Computed values

ErFe2B2 (I4/mmm)
functional: MACE-MPA-0 (machine-learned potential)
average volume per atom: 12.1 Å^3/atom
experiment: volume = 11.60 Å³/atom (diffraction)